Calculated properties

Be4Ga2Ge3SiN10 [C2] by r2SCANh => theoretical minimum direct band gap 4.35 eV, volumetric mass density 4.96 g cm⁻³
trigonal PdAs2O6 [P-31m, no. 162] by DFT-r2SCAN => mean atomic volume 10.6 Å^3/atom
monoclinic TaOI2Br [Cm, no. 8] by r2SCAN+rVV10 => volumetric mass density 5.96 g cm⁻³, formation energy ΔE_cp relative to the most competing phases 11 meV per atom, atomization energy per atom 4.50 eV per atom
As2Te3 [R3c], (01-15) surface by r2SCAN+D4 => surface formation energy 0.26 J m⁻²
monoclinic NO2 by the learned potential PET-MAD, at its own relaxed structure and not DFT's => volume after relaxation with a machine learning potential 13.53 Å^3/atom, E_f (MLIP energies, MLIP-relaxed geometries) -0.176 eV per atom, energy relative to competing phases from a machine-learning potential at its own optimized geometries -51 meV per atom [experiment: volume 13.54 Å³/atom (228 K, diffraction)]
AgRuS3 [P3m1] by r2SCAN+rVV10 (remark: the magnetic order is undecided) => magnetization M 0.00 μB/atom
cubic Cr3Ru4Zn [Im-3m, no. 229] by DFT-r2SCAN => volumetric mass density 9.77 g cm⁻³, formation energy ΔE_cp relative to the most competing phases 161 meV per atom, atomization energy per atom 4.51 eV per atom, Fermi-level density of states 1.09 per eV per atom
trigonal In2V2Te5 [P3m1, no. 156] by r2SCAN+rVV10 (remark: the magnetic order is undecided) => magnetization M 0.00 μB/atom
orthorhombic WMnB [Cmcm, no. 63] by DFT-r2SCAN => volumetric mass density 12.04 g cm⁻³, formation energy ΔE_cp relative to the most competing phases 89 meV per atom, atomization energy per atom 6.07 eV per atom, Fermi-level density of states 0.42 per eV per atom
zinc blende LiBr by DFT-r2SCAN => bulk modulus B_0 21 GPa [experiment: LiBr (NaCl structure, Fm-3m): bulk modulus 23.8 GPa (298 K, adiabatic)]
tetragonal ZrSnGe [P4/nmm, no. 129] by DFT-r2SCAN => formation energy per atom -0.39 eV per atom
triclinic CuFe5N4 [P1, no. 1] by DFT-r2SCAN => theoretical minimum direct band gap 0.21 eV